Calculated properties

At the r2SCAN+rVV10 level, CaHgSi [F$\bar{4}$3m] shows a net magnetic moment of 0.0 μB/atom. At the r2SCAN meta-GGA level, a HoScGa(013) slab [Pnma] shows a surface energy of 1.3 J/m2. According to r2SCANh, Rb$_{7}$NbBi$_{2}$Sb$_{2}$ [P2$_{1}$] has a net magnetic moment of 0.0 μB/atom. At the DFT (PBEsol) level, Sc$_{4}$Ir$_{8}$GaAl$_{2}$Sn [P4/mmm] shows a computed band gap of 0.0 eV. At the r2SCAN meta-GGA level, La$_{2}$Si$_{2}$O$_{7}$ [Pnma] shows a shear modulus of 46 GPa and a Young's modulus of 120 GPa. Experimentally, BaSe2 (C2/c) has a volume of 33.10 Å³/atom (diffraction). According to r2SCAN+rVV10, BaSe2 [P3121] has a volume of 34 Å³/atom. According to phonons alone in r2SCAN, at 300 K, Nb$_{2}$Zn$_{5}$Al [P4/mmm] (spin-orbit: if heavy) has a phonon-limited resistivity at 300 K in r2SCAN, with any correction for spin-orbit coupling of 9.71 μΩ cm and a mean free path of electrons at 300 K in r2SCAN, with any correction for spin-orbit coupling of 18.2 nm. When CdS (P63mc) is measured, the thermal conductivity is 0.2 W/(cm K), or 20 W/(m K) (300 K). At the Boltzmann equation in PET-MAD, on a structure that the potential relaxed and DFT didn't level, zincblende CdS (temperature: 300) shows a mean lattice thermal conductivity at 300 K by the Boltzmann equation in a learned potential of 13.59 W/(m K), a lattice thermal conductivity in its best direction at 300 K by the Boltzmann equation in a learned potential of 13.59 W/(m K), a lattice thermal conductivity in its worst direction at 300 K by the Boltzmann equation in a learned potential of 13.59 W/(m K), a ratio of the best direction's lattice thermal conductivity to the worst's at 300 K by the Boltzmann equation in a learned potential of 1.00, a mean lattice thermal conductivity with one isotope of each element at 300 K by the Boltzmann equation in a learned potential of 14.31 W/(m K) and a mean width of the phonons, as a share of their frequency, at 300 K by the Boltzmann equation in a learned potential of 1.02 %. According to r2SCAN meta-GGA, a MgZnO$_{2}$(112) slab [P$\bar{4}$m2] has an ionization energy of 5.8 eV. At the Boltzmann equation in PET-MAD, on a structure that the potential relaxed and DFT didn't level, KNa$_{5}$Si$_{3}$Te$_{9}$ [P2$_{1}$3] (temperature: 300) shows a mean width of the phonons, as a share of their frequency, at 300 K by the Boltzmann equation in a learned potential of 8.13 %. According to DD-RSH-CAM with spin-orbit coupling, Cd$_{5}$P$_{2}$I$_{4}$ [C222] has a computed band gap of 2.5 eV. According to DD-r2SCANH with spin-orbit coupling, Cs$_{3}$KRe$_{2}$N$_{6}$ [Aem2] has an excess of the least direct gap over the band gap by DD-r2SCANH of 0.09 eV.